Ag2CdSnTe3S [Cm] was studied in r2SCAN+rVV10, where its volume equals 30.7 Å³ per atom.
Within r2SCANh, TiZn16Ge15As8P24 [P1] is found to have a volume of 20.5 Å³ per atom.
Within DFT (r2SCAN), Li2SrCoO4 [I-42m] is found to have a volume of 11.7 Å³ per atom.
BiScSe3 [Pnma] was studied in r2SCAN+rVV10, where its volume equals 26.5 Å³ per atom.
Within DFT (r2SCAN), Ca3HfSi2O9 [P21/c] is found to have a volume of 13.0 Å³ per atom. In experiments on it, the volume is 12.97 Å³/atom (diffraction).
ZrCuAl2 [P4/mmm] was studied in DFT (r2SCAN), where its volume equals 16.2 Å³ per atom.
Within DFT (PBEsol), Zr3P [P42/n] is found to have a volume of 19.0 Å³ per atom.
TaTe4 [P4/ncc] was studied in r2SCAN+rVV10, where its volume equals 29.6 Å³ per atom. In the lab, TaTe4 (P4cc) shows a volume of 28.89 Å³/atom (diffraction).
Hg7Cd8ReTe8S8 [P1] was studied in r2SCAN+rVV10, where its volume equals 29.0 Å³ per atom.
SrSiTeO6 [P312] was studied in DFT (r2SCAN), where its volume equals 12.8 Å³ per atom.
Ag2MgGeSe4 [I-4] was studied in r2SCAN+rVV10, where its volume equals 25.4 Å³ per atom.
Within r2SCANh, Ag16Be7CrGe8S32 [I-4] is found to have a volume of 20.0 Å³ per atom.